We ran PBEsol on trigonal MoW2 (No. 164) and found that its ab-plane electron-phonon resistivity at room temperature is 5.372 μΩ-cm, its c-axis resistivity due to electron-phonon scattering at room temperature is 5.220 μΩ-cm, its λ is 0.324 and its electron mean free path at room temperature is 15.39 nm. We ran PBEsol on tetragonal TiWGe4 (No. 123) and found that its ab-plane electron-phonon resistivity at room temperature is 15.21 μΩ-cm, its c-axis resistivity due to electron-phonon scattering at room temperature is 24.78 μΩ-cm, its λ is 0.300 and its electron mean free path at room temperature is 9.629 nm. In the lab, unstrained CoSi2 (Fm-3m) shows a resistivity of 15 μΩ cm (single crystal, 298 K, high residual resistivity from defects). When fluorite-type CoSi2 (Fm-3m) (-1% uniaxial strain along [001]) is calculated with r2SCAN, the ab-plane electron-phonon resistivity at room temperature is 8.768 μΩ-cm, the c-axis resistivity due to electron-phonon scattering at room temperature is 9.047 μΩ-cm, the λ is 0.384 and the electron mean free path at room temperature is 11.18 nm. In experiments on unstrained ScAs (Fm-3m), the resistivity is 219 μΩ cm (powder, 300 K, four-lead). When NaCl-type ScAs (+2% biaxial strain in the (001) plane) is calculated with r2SCAN, the ab-plane electron-phonon resistivity at room temperature is 22.48 μΩ-cm, the c-axis resistivity due to electron-phonon scattering at room temperature is 19.14 μΩ-cm, the λ is 0.104 and the electron mean free path at room temperature is 28.35 nm.